Computed values

the potassium tribromide (001) surface (P-1, triclinic) (d_slab = 14.0 Å) was studied in hybrid DFT (HSE06), where its calculated smallest direct gap equals 2.941 eV.
the CsRb2MgBr5 (100) surface (Immm, orthorhombic) (d_slab = 7.9 Å) was studied in HISS, where its calculated smallest direct gap equals 4.508 eV.
Within hybrid DFT (HSE06), the In2GaAs2Sb (100) surface (I-4m2, tetragonal) (d_slab = 8.6 Å) is found to have a calculated smallest direct gap of 1.116 eV.
the cobalt phosphosulfide (110) surface (P2_1/c, monoclinic) (d_slab = 11.3 Å) was studied in HISS, where its calculated smallest direct gap equals 0.842 eV.
Within DFT (PBEsol), the In2GaP2Sb (010) surface (Imm2, orthorhombic) (d_slab = 12.5 Å) is found to have a calculated smallest direct gap of 0.724 eV.
Within hybrid DFT (HSE06), the In5NP2Sb2 (11-20) surface (R3m, rhombohedral) (d_slab = 6.3 Å) (remark: doubtful: the cells may differ in a second way, such as a distortion that only some of them made, so their differences needn't come from the stated change) is found to have a calculated smallest direct gap of 1.176 eV.
Within rVV10, a nanosheet of GeSbTe (Pnna, orthorhombic) (layer count 1) is found to have a calculated smallest direct gap of 1.105 eV.
Within hybrid DFT (HSE06), the (11-20) surface of BaCu2Se2 (P-3m1) (4.2 Å film) is found to have a calculated smallest direct gap of 2.031 eV. Experimentally, bulk BaCu2Se2 (Pnma) has a band gap of 1.8 eV (powder, 295 K, diffuse reflectance).